Simulation summary

DFT-r2SCAN predicts that Sc3CuO in Cmcm has a √⟨u_a²⟩ of Sc at 298 K of 0.075 angstrom, a root mean square displacement (RMSD) of Sc along the crystallographic b axis at 298 K of 0.081 angstrom, a u_rms of Sc along c at 298 K of 0.078 angstrom, a √⟨u_a²⟩ of Cu at 298 K of 0.106 angstrom, a root mean square displacement (RMSD) of Cu along the crystallographic b axis at 298 K of 0.085 angstrom and a u_rms of Cu along c at 298 K of 0.093 angstrom.

DFT-r2SCAN predicts that rhombohedral SrGa2P2 in R-3m, rhombohedral has an εs of 16.0.

DFT-r2SCAN predicts that tetragonal BeCdSn2P4 in I-4, tetragonal has a one-dimensional rms displacement of Be atoms at 0 K of 0.070 angstrom, a one-dimensional rms displacement of Cd atoms at 0 K of 0.043 angstrom, a one-dimensional rms displacement of Sn atoms at 0 K of 0.037 angstrom and a one-dimensional rms displacement of P atoms at 0 K of 0.049 angstrom.

DFT-r2SCAN gives orthorhombic Y2NCl3 in Pbcn, orthorhombic an average self-force constant of Y of 178 N/m, an average self-force constant of N of 208 N/m and an average self-force constant of Cl of 66 N/m.

HSE06 + SOC predicts that tetragonal BaMgBiF in P4/nmm, tetragonal has an undoped thermopower S at 600 K with relaxation time inversely proportional to the DOS of -355 μV K⁻¹ and an undoped thermopower S at 900 K with relaxation time inversely proportional to the DOS of -230 μV K⁻¹.

DFT-r2SCAN gives rhombohedral MgS in R3m, rhombohedral (for T = 300 K) a κ_lat (a axis) of 34 W/m·K, a phonon thermal conductivity along b of 34 W/m·K and a κL along c of 29 W/m·K.

r2SCAN+rVV10 gives K4Re2OCl10 in I4/mmm an average self-force constant of K of 25 N/m, an average self-force constant of Re of 396 N/m, an average self-force constant of O of 314 N/m and an average self-force constant of Cl of 86 N/m.

HSE06 + SOC predicts that n-type carriers in rhombohedral ZnO in R3m, rhombohedral has a S at carrier concentration 1e+18 cm⁻³ and T = 900 K of -460 μV K⁻¹, a S at carrier concentration 1e+19 cm⁻³ and T = 900 K of -266 μV K⁻¹ and a S at carrier concentration 1e+20 cm⁻³ and T = 900 K of -104 μV K⁻¹.

DFT-r2SCAN predicts that monoclinic Mg3ZnO4 in Cm, monoclinic (remark: signs depend on the cell's orientation) has an ionic contribution to the electro-optic coefficient r51 of -1.19 pm/V, an ionic contribution to the electro-optic coefficient r13 of -1.06 pm/V, an ionic contribution to the electro-optic coefficient r11 of -0.96 pm/V, an ionic contribution to the electro-optic coefficient r33 of 0.51 pm/V, an ionic contribution to the electro-optic coefficient r62 of 0.48 pm/V and an ionic contribution to the electro-optic coefficient r21 of 0.45 pm/V.

DFT-r2SCAN gives the XPS Ti 2p signal of triclinic HfTiO4 in P-1, triclinic (reference: titanium, in space group 194) an EB referred to the valence-band maximum (VBM) of 455.22 eV, a XPS chemical shift of 1.42 eV, an initial-state term of the binding energy shift ΔEB of -0.45 eV and a final-state part of the XPS binding energy shift of 1.87 eV.

DFT-r2SCAN gives rhombohedral TlIO3 in R3m, rhombohedral an energy above the convex hull of 0.0 meV atom⁻¹, a crystal binding energy relative to isolated atoms of 2.93 eV atom⁻¹, a mass per unit volume of 6.79 g cm⁻³ and a heat of formation with spin-orbit effects included of -0.508 eV atom⁻¹. Measurements on it find a density of 6.8 g/cm³ (trigonal) and a formation enthalpy of -267.4 kJ/mol (298.15 K, evaluated thermochemical data).

DFT-r2SCAN gives monoclinic NiRuSe4 in P21/c, monoclinic a √⟨u_a²⟩ of Se at 298 K of 0.066 angstrom, a root mean square displacement (RMSD) of Se along the crystallographic b axis at 298 K of 0.066 angstrom and a u_rms of Se along c at 298 K of 0.066 angstrom.